With r2SCAN, we obtain for Be$_{2}$SiS$_{4}$ [Pmn2$_{1}$] a volume per atom of 17.3 Å3/atom.
Calculations on Bi$_{2}$CdPdO$_{6}$ [R3] with HSE06 yield a calculated E$_{g}$ (direct) of 1.71 eV.
Calculations on LiTlCl$_{4}$ [I-4] with HSE06 yield a calculated E$_{g}$ (direct) of 3.61 eV.
Calculations on ScRh$_{6}$Ir [Fm-3m] with PBEsol yield a volume per atom of 13.9 Å3/atom.
With PBEsol, at 300 K with vibrations, we obtain for LiPd$_{2}$Ga$_{3}$ [P-3m1] a PBEsol volume at 300 K including vibrational effects of 14.48 Å3/atom.
Calculations on CeTh$_{2}$O$_{6}$ [Immm] with HSE06 yield a calculated E$_{g}$ (direct) of 3.51 eV.
With a learned potential, quasi-harmonic to first order, on a structure that the potential relaxed and DFT didn't, we obtain for Tb2ZnGa3 [P3m1] an α$_{L}$ (directional avg., 300 K, ML potential) of 14.5 ×10⁻⁶ K⁻¹, a MLIP-predicted mode-averaged Gruneisen parameter at T = 300 K of 1.70, a thermal pressure coefficient at 300 K from a machine-learning potential of 3.38 MPa/K, a MLIP-predicted coefficient of thermal expansion α$_{a}$ at 300 K of 5.4 ×10⁻⁶ K⁻¹, an α$_{b}$ (300 K, MLIP) of 5.4 ×10⁻⁶ K⁻¹ and an axial thermal expansivity (1/c)(dc/dT) at 300 K from an ML potential of 32.8 ×10⁻⁶ K⁻¹.
With r²SCAN+rVV10, we obtain for CsAlCl$_{4}$ [Pnma] a formation energy of -2.14 eV atom⁻¹.
Calculations on Cs$_{2}$As$_{4}$O$_{7}$ [Imm2] with r²SCAN+rVV10 yield a formation energy of -1.46 eV atom⁻¹.
Calculations on CsLi(N$_{3}$)(OH) [Pnma] with r2SCAN yield a formation energy of -0.75 eV atom⁻¹.
Calculations on Cs2Zn2Te5 [C2/m] (element: Te) with r2SCAN yield an average Te 3d5/2 screening shift of 0.80 eV.
Calculations on rhombohedral NiS with r²SCAN, from the Fermi surface yield an average plasma frequency of 3.02 eV.
Calculations on BaI$_{2}$ [Pmn2$_{1}$] with r2SCAN yield a volume per atom of 49.4 Å3/atom. As measured, BaI2 (Pnma) has a volume of 42.18 Å³/atom (diffraction).
Calculations on Sr$_{2}$OF$_{2}$ [P3m1] with r2SCAN yield a maximum electromechanical coupling coefficient k_t² of 4.2 %, a maximum longitudinal piezoelectric strain coefficient of 33.8 pC/N, a maximum longitudinal piezoelectric constant e$_{33}$ of 0.50 C/m2, a highest longitudinal piezoelectric g constant of 253.5 mV m/N, a hydrostatic charge constant (d$_{h}$) of 9.9 pC/N and a max. piezoelectric shear coefficient d$_{shear}$ of 43.0 pC/N.
With a symmetry test for piezoelectricity, we obtain for Na$_{5}$Li$_{3}$Nb$_{8}$O$_{24}$ [R-3] a magnitude of the longitudinal piezoelectric coefficient d$_{33}$ along c of 0.0 pC/N, a maximum electromechanical coupling coefficient k_t² of 0.0 %, a maximum longitudinal piezoelectric strain coefficient of 0.0 pC/N, a maximum longitudinal piezoelectric constant e$_{33}$ of 0.00 C/m2, a highest e$_{31}$,f of a substrate-clamped film of 0.00 C/m2 and a highest longitudinal piezoelectric g constant of 0 mV m/N.
Calculations on AcRu$_{2}$As$_{2}$ [I4/mmm] with r²SCAN+rVV10 yield a volume per atom of 19.9 Å3/atom.